Compound	Symmetry	Case	Theory	Remark	Result	observed
YHfTaO6	P42nm	-	GGA-PBEsol	-	C13 137.3 GPa; C33 436.9 GPa; C44 78.28 GPa; Voigt-Reuss-Hill Poisson ratio ν_VRH 0.309; longitudinal wave speed c_L in a polycrystal 6.416 km s⁻¹; shear sound speed (polycrystalline) 3.371 km s⁻¹	-
Au2ZnCl4	I-42m	-	HSE	-	average volume per atom 28.4 Å3/atom	-
PbHfO3	C2/m	-	SOGGA11-X	-	calculated minimum vertical band gap 5.591 eV	PbHfO3 (perovskite, Pbam): band gap = 3.4 eV (optical measurement)
HfZrGe2O8	I-4m2	biaxial ε_∥ = +3%, (100) plane	ωB97X	-	calculated minimum vertical band gap 11.00 eV	-
RhAl3S6	R-3	-	HSE	-	average volume per atom 17.4 Å3/atom	-
LaIrZn	P-6m2	-	HSE	without LO-TO splitting	ω_max(Γ) 212 cm^-1	-
Sc2SbSe	P4/mmm	-	MACE-MPA-0 (machine-learned potential)	-	C44 30.15 GPa; Voigt-Reuss-Hill Poisson ratio ν_VRH 0.235; longitudinal wave speed c_L in a polycrystal 4.832 km s⁻¹; shear sound speed (polycrystalline) 2.844 km s⁻¹; Debye temperature Θ_D from the average sound velocity 329.2 K	-
SrAl2C2	P-3m1	biaxial ε_∥ = +1%, (0001) plane	HSE	-	calculated band-gap energy 1.15 eV	-
Cs3RbBr4	Cmmm	-	GGA-PBEsol	-	calculated minimum vertical band gap 4.266 eV	-
Mg3HgSe4	R-3m	-	r²SCAN	-	formation energy from the elements -1.08 eV/atom	-
Al6As5Sb	P3m1	-	r²SCAN	-	lattice constant a 4.072 Å; c 19.98 Å; D_calc 3.809 g/cc; average distance from each atom to its closest neighbor 2.471 Å; shortest Al nearest-neighbour distance 2.455 Å; longest center-to-vertex distance in the Al coordination polyhedron 2.658 Å	-
Li4NiZn3	P4/mmm	in the unit cell of Mg4NiZn3	BEEF-vdW	-	calculated band-gap energy 0.00 eV	-
Cs3HF2	P-3m1	-	rev-vdW-DF2	-	average electron effective mass 0.47 mₑ	-
SrInGe	C2/m	-	GGA-PBEsol	-	formation energy from the elements -0.51 eV/atom	-
BaZnO2	Cmcm	-	GGA-PBEsol	-	lowest q = 0 optical phonon frequency ν_opt (minus sign if imaginary) 75.34 cm^-1; ε_∞ (isotropic average) 4.582; mean long-wavelength refractive index 2.141	-
AuBiS2	R-3m	biaxial ε_∥ = -1.5%, (0001) plane	WC	-	average volume per atom 28.1 Å3/atom	-